Calculated properties

Formula; Space group; observed; Theory; Mean atomic volume [Å³ per atom]
Pb2Pt3O8; No. 12; -; r2SCAN meta-GGA; 14.8
RbSnVO4; No. 143; -; r²SCAN+rVV10; 19.9
Lu3Ir2Ge3; Cmcm; volume 19.00 Å³/atom (diffraction); r2SCAN meta-GGA; 19.0
LiSr3TaO6; No. 167; -; r2SCAN meta-GGA; 14.1
RaAgTeF; No. 129; -; r²SCAN+rVV10; 25.8
ReB6; No. 187; -; DFT (PBEsol); 8.0
MgMoSi2; No. 123; -; r²SCAN+rVV10; 15.4
Li3AuSn; No. 160; -; r²SCAN+rVV10; 16.8
Li3VS4; No. 121; -; r²SCAN+rVV10; 20.2
parkerite-type Rh3Bi2S2; -; -; r2SCAN meta-GGA; 20.1
SnP2O4F5; No. 87; -; r²SCAN+rVV10; 16.9
Li2MgIr2; No. 139; -; r²SCAN+rVV10; 14.9
SrPt2Ge2; No. 139; -; DFT (PBE); 20.7
MgCdAs4; No. 22; -; HSE06 hybrid DFT; 24.7
TiSiAs; P4/nmm; -; r2SCAN meta-GGA; 15.7
BaCaNH; R3m; -; PBE0; 19.6
La3CuSnS7; No. 173; -; r2SCAN meta-GGA; 23.7
NbReSi; No. 189; -; r2SCAN meta-GGA; 14.8
alpha-LiGaO2; -; LiGaO2 (Pna21): volume 10.75 Å³/atom (diffraction); r2SCAN meta-GGA; 8.8
CaTiO3; No. 161; CaTiO3 (Pnma): volume 11.17 Å³/atom (diffraction); r2SCAN meta-GGA; 11.3
U2NiGa6; No. 225; -; r2SCAN meta-GGA; 18.1
rhombohedral YOF; -; volume 13.10 Å³/atom (diffraction); r2SCAN meta-GGA; 13.1
BiBr3; No. 14; volume 33.01 Å³/atom (diffraction); r²SCAN+rVV10; 31.3
Li2VP2; P-4m2; -; r2SCAN meta-GGA; 17.6